Formula  Space group  Case  experimental value  Functional  Remark  Result
ordered HgS$_{0.125}$Se$_{0.5}$Te$_{0.375}$  #156  -  -  LDA  doubtful: it includes the strain energy of another functional's geometry  E$_{f}$ -0.12 eV per atom
24R-carborundum  -  6 GPa  SiC (cubic, F-43m) at ambient pressure: smallest direct gap 6.0 eV (300 K)  LDA  -  calculated E$_{g}$^dir 2.772 eV
Bi$_{2}$SbAsSe$_{3}$Te$_{3}$  -  freestanding sheet  -  r2SCAN+SOC  doubtful  ionization potential (IP) 5.52 eV
Ga8Se5S3  Cm  -2.4% biaxial strain in the (100) plane  -  r2SCAN+D3(BJ)  -  calculated E$_{g}$^dir 1.932 eV
MgTi$_{4}$O$_{8}$  #166  (0001) plane strained biaxially by +0.5%  -  PBEsol  -  density of states N(E) averaged over approximately E$_{F}$ ± 0.4 eV 0.331 states/eV per atom; elastic strain energy 0.528 meV per atom; ⟨σ$_{∥}$⟩ (tension positive) 1.630 GPa
Sr$_{2}$HgH$_{6}$  #139  -  -  LAK  doubtful: it includes the strain energy of another functional's geometry  E$_{f}$ -0.23 eV per atom
ordered Mg$_{0.375}$Zn$_{0.625}$O  #6  sheared by +0.75% between the [001] and [010] axes  -  PBE0@PBE  -  calculated energy gap 4.01 eV
diindium trioxide  #62  -  -  LDA (VWN)  doubtful: it includes the strain energy of another functional's geometry  relative energy vs. the Ia$\bar{3}$ polymorph 216.1 meV per atom
Au2O3Cl  R-3m  -  -  PBE  doubtful  density of states N(E) averaged over approximately E$_{F}$ ± 0.4 eV 0.858 states/eV per atom
2H delafossite copper aluminum dioxide  -  -  volume 9.99 Å³/atom (diffraction)  PET-OMAD-S+D3(BJ) (machine-learned potential)  -  average volume per atom 9.7 A^3/atom
PtTi  #221  at the lattice parameters of NiTi  -  rSCAN  -  density of states N(E) averaged over approximately E$_{F}$ ± 0.2 eV 1.148 states/eV per atom; average band velocity magnitude at E$_{F}$ 4.785 10⁵ m/s
zinc-blende GaP  F-43m  +2% uniaxial strain along [110], other dimensions held  GaP (F-43m): electron mass 0.254 m_e (n-type, cyclotron mass, B along [100], pulsed-field cyclotron resonance)  r2SCAN  -  CBM effective mass 0.33 m_e
Zr3CrN4  Pm-3m  -  -  SevenNet-0 (machine-learned potential)  -  G$_{Hill}$ 113.6 GPa; Hill-averaged Young's modulus 300.6 GPa; single-crystal elastic constant C11 527.9 GPa; single-crystal elastic constant C12 160.1 GPa; single-crystal elastic constant C44 81.43 GPa
ordered Ga$_{0.5}$Al$_{0.5}$N  #160  -  -  PET-OMAD-S (machine-learned potential)  -  G$_{Hill}$ 69.12 GPa; Hill-averaged Young's modulus 178.5 GPa; single-crystal elastic constant C11 288.2 GPa; single-crystal elastic constant C12 95.03 GPa; single-crystal elastic constant C13 45.00 GPa; single-crystal elastic constant C33 334.7 GPa
Sr$_{2}$SnMnO$_{6}$  #164  -  -  PBEsol  not the ground state  single-crystal elastic constant C33 246.2 GPa; single-crystal elastic constant C44 8.19 GPa; largest local magnetic moment (spin contribution) 2.391 μB; ν (Hill average) 0.323
FePSe3  R-3  -0.5% biaxial strain in the (0001) plane  unstrained FePSe3 (R3): volume 22.43 Å³/atom (diffraction)  PBE+D3(BJ)  doubtful  average volume per atom 18.7 A^3/atom
SiO2  I41/amd  at 4 GPa  SiO2 (P3221) at ambient pressure: volume 13.03 Å³/atom (diffraction)  PBEsol  -  average volume per atom 8.5 A^3/atom
hcp Y  P63/mmc  -  -  LDA  without LO-TO splitting  highest-frequency Γ mode without LO–TO splitting 152 cm⁻¹
NiSn  #62  [001] axis strained by -2.25%, remaining dimensions unchanged  -  PBEsol  -  min. optical phonon freq. at Γ (imag. as negative) 92.35 cm⁻¹
C1b NiMnSb  -  20 GPa  NiMnSb (C1b, F-43m) at ambient pressure: saturation moment per atom 1.3 μB  PBE  -  magnetic moment per atom 1.31 μB per atom
Ti$_{2}$W$_{5}$  #69  -  -  PBEsol  -  lattice constant a 3.146 Å; cell parameter along the b axis 4.485 Å; cell length c 31.11 Å; density 15.36 g/cm³; avg. NN distance r$_{NN}$ 2.716 Å; shortest bond length from W to its first coordination sphere 2.705 Å
GeTiO$_{3}$  #221  -  -  PBE  -  G$_{Hill}$ 83.54 GPa; Hill-averaged Young's modulus 217.2 GPa; single-crystal elastic constant C11 309.7 GPa; single-crystal elastic constant C12 117.2 GPa; single-crystal elastic constant C44 76.00 GPa
In2AlAs2Sb  Imm2  -  -  LDA  -  longest As–neighbour distance in the first coordination sphere 2.628 Å
HfZrO4  P-4m2  -  -  PBE+rVV10L  -  E$_{f}$ -3.55 eV per atom